Simulation summary

DD-RSH-CAM predicts that RbBrF6 (space group R-3m) has a computed E_gap of 8.1 eV.
HSE06 predicts that Hf2Mn3Ga (space group R-3m) (+1% biaxial strain in the (0001) plane, other dimensions held) has a computed E_gap of 0.0 eV.
rVV10 gives HSF (space group P212121) (remark: doubtful: it relaxed to a cell whose proportions differ from the given one's by over 8%) a computed E_gap of 2.1 eV.
MS2 predicts that ZrGeO4 (space group Cmmm) ((001) biaxial strain, ε = +3%) has a computed E_gap of 1.7 eV.
DD-RSH-CAM gives ZnHgO2 (space group R-3m) a computed E_gap of 3.0 eV.
PBEsol gives V6MoRh (space group Cmmm) a computed E_gap of 0.0 eV.
SG4 predicts that ZnCdHgSe2Te (space group Cm) has a computed E_gap of 0.0 eV.
HSE12s+SOC predicts that PdPbF6 (space group R-3) (remark: doubtful: it relaxed to a cell whose proportions differ from the given one's by over 8%) has a computed E_gap of 3.5 eV.
HSEsol predicts that monoclinic GaTe (space group C2/m) (+1.5% uniaxial strain along [010]) has a computed E_gap of 1.5 eV. Experimentally, unstrained GaTe (monoclinic layered, C2/m) has a band gap of 1.66 eV (photoluminescence).
HSE06 predicts that Ca2AuAg (space group P4/mmm) has a computed E_gap of 0.0 eV.
PBEsol gives HfSnSe2Te2 (space group C2/m) a computed E_gap of 0.0 eV.
r2SCAN+rVV10 predicts that CoPt2NiSi2 (space group R3m) ((0001) biaxial strain, ε = +0.75%) has a computed E_gap of 0.0 eV.
LDA gives Ta4W (space group I4/m) a computed E_gap of 0.0 eV.
HSE06 gives RuSn4P4 (space group P1) a computed E_gap of 1.3 eV.
HSE06 predicts that CGe5Si2 (space group Pmm2) has a computed E_gap of 0.0 eV.
HSEsol gives MoCuAl (space group Fmmm) (on the lattice of RuCuAl) a computed E_gap of 0.0 eV.